crystal; space group; case; functional; remark; electron affinity [eV]; experiment
rhombohedral MnBi2Se2Te2; R3m, No. 160; freestanding sheet, 1L; vdW-DF; doubtful; 3.7; -
chalcopyrite silver thiogallate(110) slab; I-42d, No. 122; 8.2-Å-thick slab; PBE+D3(BJ); -; 4.4; -
Cu2InAlO4; P-3m1; (11-20) surface, 7.7 Å film; DFT-HSE06; -; 3.8; -
Hf3S3Te2Se; -; freestanding sheet; DFT-PBE; -; 4.7; -
rhombohedral InGaS3 (indium gallium sulfide); R3c, No. 161; (11-20) surface plane, 9.5-Å-thick slab; PBEsol+D3(BJ); -; 5.2; -
orthorhombic K2PdO2 (potassium palladium oxide); Immm, No. 71; (010) surface plane, 7.9-Å-thick slab; DFT (LDA); -; 2.6; -
γ-InSe; R3m; sheet, 1 layer; PBE+D3; -; 4.4; InSe (layered, R3m): electron affinity = 4.45 eV (few layers)
trigonal In2AlAs3 (indium aluminum arsenide); P3m1, No. 156; (11-20) surface plane, 4.3-Å-thick slab; DFT-PBE; -; 3.6; -
monoclinic ordered GeS0.2Te0.8(010) slab; Cm, No. 8; 6.1-Å-thick slab; DFT-HSE06; -; 4.2; -
orthorhombic ordered In0.5Ga0.5N(100) slab; Pmn2_1, No. 31; 8.4-Å-thick slab; RPBE; -; 4.2; -
Ga5AlN6; P31m; (10-10) surface, 14.4 Å film; PBEsol+D3; -; 3.9; -
monoclinic LiAsSe2(110) slab; C2/m, No. 12; 10.8-Å-thick slab; DFT (LDA); -; 4.8; -